## B2 KCl (Pm-3m)
PBE+D4 results
calculated electronic band gap: 5.0 eV
measured: KCl (Fm-3m): band gap = 8.5 eV

## MgS2 (R-3m), (11-20) surface, 9.8 Å film
rVV10 results
calculated electronic band gap: 1.1 eV

## Al6Sb5P (Cm)
GGA-PBEsol results
calculated electronic band gap: 0.9 eV

## rutile GeO2, (100) slab, 9.0 Å thick
PBE+D3(BJ) results
calculated electronic band gap: 2.0 eV
measured: bulk GeO2 (rutile, P42/mnm): band gap = 4.68 eV

## Ga2AlB2P5 (R3m), (11-20) slab, 5.4 Å thick
PBE+D3(BJ) results
remark: doubtful: the cells may differ in a second way, such as a distortion that only some of them made, so their differences needn't come from the stated change
calculated electronic band gap: 0.0 eV

## rhombohedral BiI3, ultrathin sheet, 4L
r2SCAN+rVV10 results
calculated electronic band gap: 2.7 eV
measured: BiI3 (6-layer polytype, R-3): band gap = 2.8 eV (film, 1 layer, scanning tunnelling spectroscopy)

## ordered Sn0.5Ge0.5Se (Pmc2_1), ultrathin sheet, layer number N = 1
DFT-LDA results
calculated electronic band gap: 0.8 eV

## BN (P-6m2), ultrathin sheet, 4L
HSE results
calculated electronic band gap: 5.7 eV
measured: BN (P-6m2): optical gap = 5.83 eV (film, 1 layer, UV-vis absorption)

## Zn3CoBr8, ultrathin sheet
r²SCAN results
calculated electronic band gap: 1.7 eV

## GeSi2N4 (P2_1/m)
HSE06@PBE results
calculated electronic band gap: 5.2 eV

## Ga6Te2SeS3, sheet
GGA-PBEsol results
calculated electronic band gap: 1.4 eV

## Sn2GeSSe5 (Cm), ultrathin sheet, layer number N = 1
HSE06@PBE results
calculated electronic band gap: 1.2 eV

## ScAlN2 (Pna21)
HSE results
calculated electronic band gap: 4.3 eV

## TiSn3S4Te3Se (Cm)
HSEsol results
calculated electronic band gap: 0.0 eV

## GeSb2Se2Te2 (R3m), ultrathin sheet, 2L
HSE results
remark: doubtful: the gap is so narrow that the bands may be crossed or inverted
calculated electronic band gap: 0.1 eV

## ordered Zn0.5Hg0.5In2S4 (F-43m)
HSE06@PBE results
calculated electronic band gap: 1.6 eV

## SnO (Pmn21), sheet, 1 layer
DFT-LDA results
calculated electronic band gap: 2.5 eV
measured: SnO (P4/nmm): optical gap = 4.2 eV (nanostructure, 1 layer, electron energy-loss onset)

## W2Co2BP (Pmn2_1), (010) slab, 11.7 Å thick
PW91 results
calculated electronic band gap: 0.0 eV

## ordered In0.5Al0.5P0.5Sb0.5 (R3m), (11-20) slab, 6.5 Å thick
HSE06@PBE results
calculated electronic band gap: 1.0 eV

## α-quartz SiO2 (P3_221), (0001) slab, 7.3 Å thick
HSE06@PBE results
calculated electronic band gap: 5.5 eV
measured: bulk SiO2 (quartz, P3121): band gap = 9.0 eV (approximate)

## ordered Mg0.5Zn0.5O (P4/mmm)
HSEsol results
calculated electronic band gap: 3.3 eV
measured: Mg0.5Zn0.5O (alloy): band gap = 4.5 eV (film)

## vacancy-ordered double perovskite Cs2PtBr6 (Fm-3m), (110) slab, 3.8 Å thick
HSE06@PBE results
calculated electronic band gap: 2.9 eV
measured: bulk Cs2PtBr6 (Fm-3m): optical gap = 1.88 eV (powder)

## Li4Si2PN3 (Amm2)
vdW-DF-cx results
calculated electronic band gap: 0.5 eV

## ordered Al0.5Ga0.5N (P3m1), (11-20) slab, 4.7 Å thick
PBE0@PBE results
calculated electronic band gap: 3.6 eV